r2SCAN meta-GGA gives BaMg2Te3 (No. 9) a density of 4.34 g/cm³, an energy above competing phases of 36 meV/atom and a cohesive energy of 3.42 eV/atom.

Experimentally, CrN (Pnma) has a bulk modulus of 243 GPa (zero-pressure modulus from compression). DFT (PBEsol) gives orthorhombic CrN (No. 59) a bulk modulus of 278 GPa.

r2SCAN meta-GGA gives In2GeO2 (No. 63) a volume of 19 Å³ per atom.

r2SCAN meta-GGA gives Hf2CuSi3 (No. 38) a magnetic moment of 0.0 μB per atom.

r2SCAN+rVV10 predicts that MgZnBeS3 (No. 160) has a volume of 19 Å³ per atom.

DFT (PBEsol) gives CoNi (P-3m1) a formation energy of 0.0 eV per atom.

r2SCAN meta-GGA gives Lu3CuO5 (R-3) a magnetic moment of 0.0 μB per atom.

r2SCAN meta-GGA predicts that Zr3Os3Si2B (No. 189) has a shear modulus of 132 GPa and a Young's modulus of 333 GPa.